DFT results

Crystal & Space group & Case & Theory & Remark & Result & experiment \\
\hline
KTaF6 & R-3 & on the lattice of TlTaF6 & r2SCAN & - & theoretical bandgap energy 7.2 eV & - \\
beta-MoGe$_{2}$ & - & under uniaxial strain of -2.4% in the [100] direction & r2SCAN & without LO-TO splitting & highest-frequency Γ mode without LO–TO splitting 265 cm-1 & - \\
Mn$_{2}$BiS & C2/m & - & HSEsol & - & theoretical bandgap energy 0.0 eV & - \\
PbSnSeTe & R$\bar{3}$m & - & PET-OMat-S (machine-learned potential) & without LO-TO splitting & highest-frequency Γ mode without LO–TO splitting 148 cm-1 & - \\
Mn$_{2}$B & I4/mcm & - & PBEsol & - & mean atomic volume 8 Å³/atom & volume 9.29 Å³/atom (diffraction) \\
Ba$_{3}$In$_{2}$O$_{6}$ & I4/mmm & under biaxial strain of -1% in the (110) plane & BEEF-vdW & - & theoretical bandgap energy 0.9 eV & unstrained Ba3In2O6 (tetragonal, I4/mmm): band gap 2.8 eV (powder) \\
stannite-type Cu$_{2}$MnGeSe$_{4}$ & - & - & PET-OMat-S (machine-learned potential) & - & Hill shear modulus 22.28 GPa; Hill-averaged Young's modulus 59.25 GPa; elastic stiffness coefficient c$_{11}$ 77.09 GPa; elastic stiffness coefficient c$_{12}$ 52.29 GPa; elastic stiffness coefficient c$_{13}$ 46.81 GPa; elastic stiffness coefficient c$_{33}$ 75.58 GPa & - \\
Pb2Sn3HgS6 & Cm & - & PBEsol & - & ΔH$_{f}$ -0.4 eV atom⁻¹ & - \\
Ga$_{3}$P$_{2}$Sb & P3m1 & - & PBEsol & - & lowest optical phonon frequency at Γ (imaginary shown as negative) 48.29 cm-1; lattice thermal conductivity (κ$_{xx}$ + κ$_{yy}$ + κ$_{zz}$)/3 at 300 K 20.93 W/mK; lattice thermal conductivity perpendicular to the c axis at 300 K 23.70 W/mK; κ$_{ph}$ ∥ c at 300 K 15.39 W/mK; isotopically pure lattice thermal conductivity κ$_{pure}$ at 300 K, averaged over x, y and z 21.58 W/mK & - \\
Cd$_{2}$ZnS$_{3}$ & Cmc2$_{1}$ & - & PET-OMat-S (machine-learned potential) & - & lattice thermal conductivity (κ$_{xx}$ + κ$_{yy}$ + κ$_{zz}$)/3 at 300 K 7.756 W/mK; isotopically pure lattice thermal conductivity κ$_{pure}$ at 300 K, averaged over x, y and z 8.038 W/mK & - \\
MgY4Ga3 & P4/mmm & - & MS2 & doubtful: it includes the strain energy of another functional's geometry & ΔH$_{f}$ -0.5 eV atom⁻¹ & - \\
CaZrB$_{4}$ & P6/mmm & - & PBEsol & - & elastic stiffness coefficient c$_{33}$ 341.7 GPa; elastic stiffness coefficient c$_{44}$ 140.7 GPa; orientationally averaged unscreened plasma frequency 4.340 eV; Drude plasma frequency for light polarized in the basal plane 4.602 eV; Drude ħω_p (c-axis component) 3.764 eV; orientation-averaged ρλ product 14.35 10⁻¹⁶ Ω m² & - \\
IrRuGe$_{4}$ & P4/mmm & - & r2SCAN & - & volumetric mass density 9.444 g/cm3; avg. NN distance r$_{NN}$ 2.549 Å; unit cell dimension a 4.139 Å; c 5.992 Å; ⟨d⟩ from the Ru site to its 8 NNs 2.546 Å & - \\
CsNbF$_{3}$ & Pm$\bar{3}$m & - & HSE06 & doubtful: the cells may be in different spin or electronic states, so their differences needn't come from the stated change & ω$_{max}$(Γ) of the simulation cell 412.5 cm-1 & - \\
La$_{2}$PtAu & R$\bar{3}$m & - & r2SCAN & - & unit cell dimension a 4.289 Å; c 21.58 Å; volumetric mass density 9.706 g/cm3; avg. NN distance r$_{NN}$ 3.023 Å & - \\
Nb2Ru3In & P4/mmm & - & r2SCAN+rVV10 & - & electronic DOS in a window of about ±0.2 eV centered on the Fermi energy 0.789 states/eV per atom & - \\